Simulation summary

Compound	Symmetry	Case	Theory	Remark	Highest zone-center phonon [cm-1]	experiment
BiSb₂ScSe₂Te₄	Pm, monoclinic	+1.5% equibiaxial strain in (010), other strain components zero	rVV10	without LO-TO splitting	208	-
beryllium selenide (BeSe)	P4₂/mnm, tetragonal	-	DFT-PBEsol	without LO-TO splitting	569	BeSe (F-43m): highest zone-centre phonon 501 cm⁻¹ (film, Raman scattering)